Simulation summary

Within Boltzmann equation in r²SCAN+U, NiTeO4 (I41md) (temperature: 300) is found to have a mean relative phonon linewidth at 300 K (BTE, r2SCAN+U) of 1.06 % and a wave-like tunneling fraction of the lattice thermal conductivity at 300 K from the Boltzmann transport equation with r2SCAN+U of 2.16 %.
Within r²SCAN+rVV10 with independent particles and HSE06's gap, BiCuP2Se6 (R-3) (gap: HSE06, wavelength: 589, thickness: 500) is found to have a polarization-dependent absorption edge shift of 0.11 eV, an abs. coeff. (589 nm) of 0.00 per μm, a photovoltaic efficiency limit for an absorber thickness of 500 nm of 15.2 % and an electronic contribution to the relative permittivity at the independent-particle level of 9.26.
Within r2SCAN meta-GGA, Li2YTa2O7 (I4/mmm) is found to have a ħω_p,a of 3.43 eV, a plasma frequency along the b axis of 3.43 eV and a c-axis plasma frequency of 0.13 eV.
Within HSE06 hybrid DFT, zircon-type ScVO4 (I41/amd) is found to have a maximum phonon frequency ω_max at Γ (HSE06, no NAC) of 963 cm-1, an IR intensity of the strongest mode (HSE06) of 3375 km/mol per formula unit, a HSE06 total integrated infrared absorption intensity per unit volume of 106.80 km/mol per Å³, a strongest IR line intensity normalized to the sum of all IR intensities, calculated with HSE06 of 45 % and a strongest IR-active phonon frequency from the HSE06 hybrid functional of 795 cm-1. Experiment gives ScVO4 (I41/amd) a highest zone-centre phonon of 914.2 cm⁻¹ (powder, Raman).
BaZnO2 (P3121) was studied in HSE06 hybrid DFT, where its electron Fermi-surface complexity factor calculated with the HSE06 hybrid functional equals 1, its minimum eigenvalue of the electron effective mass tensor at the HSE06 level equals 0.37 m_e, its me* (HSE06, heaviest direction) equals 0.41 m_e, its smallest HSE06 direct gap between the first and second conduction bands near the band edge equals 1.47 eV, its assured HSE06 conduction-band complexity factor equals 1 and its assured conduction-band density of states effective mass at the HSE06 level equals 0.39 m_e.
inverse perovskite Tm3InN was studied in r2SCAN meta-GGA, where its E_form equals -1.2 eV per atom.
Within Boltzmann equation in r²SCAN, with Mg's mass set to 9, chalcopyrite MgSnAs2 (I-42d) (temperature: 300, mass of: Mg, mass: 9.0) is found to have a r2SCAN Boltzmann-transport lattice thermal conductivity κ_lat at 300 K, averaged over x, y and z, with the mass of one element artificially changed of 14.07 W/mK, a r2SCAN Boltzmann-transport lattice thermal conductivity κl along the best-conducting direction at 300 K after mass substitution on one element of 14.49 W/mK, a lattice thermal conductivity along the least conductive direction at 300 K (BTE, r2SCAN, one element's atomic mass modified) of 13.86 W/mK, a ratio of maximum to minimum directional lattice thermal conductivity at 300 K from the Boltzmann transport equation with r2SCAN and an altered atomic mass for one element of 1.04, an orientationally averaged lattice thermal conductivity κl at 300 K with monoisotopic elements and mass substitution on one species (Peierls–Boltzmann equation, r2SCAN) of 14.46 W/mK and a mean relative phonon linewidth at 300 K (BTE, r2SCAN, one element's mass changed) of 0.52 %.
Within r²SCAN, harmonic, Ag3SbO4 (P41) (element: Ag) is found to have a lowest optical phonon frequency ω_opt(Γ) in r2SCAN (< 0 if imaginary) of 11 cm-1, a highest Γ-point phonon frequency without LO-TO splitting (r2SCAN) of 630 cm-1, a DFT (r2SCAN) frequency of the lowest-lying period-doubling lattice mode (imaginary taken as negative) of 12 cm-1, a frequency of the leading phonon instability in r²SCAN (negative, 0 if no mode is unstable) of 0 cm-1, a maximum phonon energy ħω_max (r²SCAN) of 634 cm-1 and a centre of gravity of the r²SCAN vibrational density of states of 266 cm-1.
La4Ti3O12 (R-3) was studied in HSEsol, where its magnetic moment equals 0.0 Bohr magnetons per atom.
GeSbTe3 (R-3) was studied in r²SCAN+rVV10, where its ρ equals 5.86 g/cc, its formation energy with respect to competing phases equals -15 meV per atom and its cohesion energy equals 2.98 eV per atom.
Cu2ZnSnTe2Se2 (P1) was studied in r²SCAN+rVV10, where its B0 equals 60 GPa.
Within r2SCAN meta-GGA, AgZnGaS3 (Cm) is found to have a B0 of 71 GPa.
Within r2SCAN meta-GGA, the (102) BaPd2Bi surface (Pnma) is found to have a WF of 2.9 eV.
LaCuOTe (P4/nmm) (temperature: 600, bands: hse06, doping: 19) was studied in Boltzmann transport at a constant relaxation time (r²SCAN's bands fitted to HSE06's, with spin-orbit coupling), where its S (p = 10¹⁹ cm⁻³, T = 600 K, constant τ) equals 342 μV/K, its m*_cond (10¹⁹ holes/cm³, 600 K) equals 0.61 m_e, its Nv*K* (p-type, 10¹⁹ cm⁻³, 600 K) equals 1.3, its p-type PF_max (600 K, τ = 10 fs) equals 12.5 μW/(cm K²), its doping-optimized p-type power factor along the most favorable axis at 600 K for a 10 fs scattering time equals 18.2 μW/(cm K²) and its ratio of the maximum p-type power factor along the best axis to the worst-axis power factor at the same carrier concentration and 600 K equals 14.5.
Ag2MnGeS4 (I-4) was studied in r2SCAN meta-GGA, where its magnetic moment equals 0.0 Bohr magnetons per atom.
orthorhombic Zr3N4 was studied in HSE06 hybrid DFT, where its computed VBM–CBM gap equals 2.0 eV. Experiment gives it a band gap of 1.8 eV (optical absorption).